Computed values

CaSnO3 in R-3, Si substituting for Sn, 1 in 8 by DFT (r2SCAN) → substitution energy E_sub -2.13 eV
sodium strontium tin chloride (Na2SrSnCl6) in R3, No. 146, Ca_Na (site 1 of 2), 1 in 8 by hybrid DFT (HSE06) → calculated largest gap near EF 3.906 eV, calculated energy gap between occupied and unoccupied states 0.000 eV, total magnetic moment per cell 1 μ_B, largest single-site spin moment (m_max) 0.118 μ_B
scandium bismuth sulfide (Sc3BiS6) in P2_1/m, No. 11 by DFT (r2SCAN) → volume 21.1 Å^3/atom
platinum silicide (PtSi2) in Pnnm, No. 58, (100) facet, 11.3 Å film by HSE12+SOC → calculated E_gap 0.00 eV
tantalum niobium tungsten carbide (Ta2NbW3C6) in Cm, No. 8, Mo_W (site 2 of 3), 1 in 6 by MS-PBEl (remark: doubtful: it includes the strain energy of another functional's geometry) → substitution energy E_sub -0.06 eV
Mn2InTaO6 in R3, N substituting for O (site 1 of 2), 1 in 24 by DFT (PBEsol) → total magnetic moment per cell 1 μ_B, largest single-site spin moment (m_max) 4.089 μ_B
CaCuLaSe2Te in Cmcm, No. 63 by r²SCAN+rVV10 → calculated largest gap near EF 1.166 eV, calculated energy gap between occupied and unoccupied states 1.166 eV
(010) Cl2Cs2F4Ti surface in C2/m, No. 12, 13.7 Å film by hybrid DFT (HSE06) → calculated smallest direct gap 4.843 eV
Pd2TeSe6 in P-31m, (11-20) surface, 13.4 Å film by DFT (PBEsol) → ionization potential 4.96 eV
S2Sc3Se in Immm, No. 71 by MS-B86bl (remark: doubtful: it includes the strain energy of another functional's geometry) → formation energy per atom -1.73 eV/atom
Au2Ga2Sn intermetallic in P6_3/mmc, No. 194 by r²SCAN+SOC → DOS near EF (about ±0.4 eV) 0.292 states/eV per atom
calcium zinc nitride (Ca3ZnN) in Pm-3m, No. 221, O_N, 1 in 8 by GAM (remark: doubtful: it includes the strain energy of another functional's geometry) → substitution energy E_sub -3.93 eV
titanium silicide (Ti5Si) in R32, No. 155, (10-10) facet, 4.3 Å film by DFT (PBEsol) → DOS near EF (about ±0.2 eV) 1.294 states/eV per atom
Ba2AgCu intermetallic in Pmc2_1, No. 26, La_Ba (next to 4 Ag and 3 Cu), 1 in 16 by PET-OMAD-S (machine-learned potential) → substitution energy E_sub 0.23 eV
hafnium silicide (Hf5Si3) in P6_3/mcm, No. 193, Fe_Si, 8.33% Fe by TASK → DOS near EF (about ±0.4 eV) 0.450 states/eV per atom, spin polarisation near the Fermi level -5.62 %, total magnetic moment per cell 2.812 μ_B, largest single-site spin moment (m_max) 2.803 μ_B
hafnium tin oxide (HfSnO4) in Pnc2, No. 30 by MACE-MPA-0 (machine-learned potential) → volume 12.4 Å^3/atom
scandium sulfide (Sc3S2) in R-3m, No. 166, neutral Ar_i, 35-atom cell by HISS → DOS near EF (about ±0.4 eV) 0.408 states/eV per atom
(111) body-centered cubic Sr surface, 10.8 Å film by DFT (r2SCAN) → DOS near EF (about ±0.2 eV) 1.425 states/eV per atom
Ag2In in Pnma, (010) surface, 4.2 Å film by DFT (LDA) (remark: doubtful) → DOS near EF (about ±0.2 eV) 0.266 states/eV per atom
TiMo3 intermetallic in Immm, No. 71, (010) facet, 8.8 Å film by BEEF-vdW → workfunction 4.63 eV
In6GaBi2 intermetallic in C2/m, No. 12, (110) facet, 9.3 Å film by r²SCAN+D4+SOC (remark: doubtful: it includes the strain energy of another functional's geometry) → γ_surf 0.37 J/m2
strontium ruthenium oxide (SrRu2O6) in P-31m, No. 162, (10-11) facet, 13.5 Å film by HSEsol → calculated E_gap 0.00 eV; vs experiment: bulk SrRu2O6 (P-31m): band gap 0.4 eV (single crystal, 10 K, Ru L3 RIXS)
As2Cs2Ge in Ibam, No. 72, neutral Ge_As, 30-atom cell, from the pure elements by DFT (PBEsol) → formation energy 1.15 eV
Ti2WMoTe8 in Pmm2, neutral Te vacancy (next to 1 Mo and 2 Ti), 24-atom cell, from the pure elements by PET-MAD-S 1.6 (machine-learned potential) (remark: doubtful: it includes the strain energy of another functional's geometry) → formation energy 2.23 eV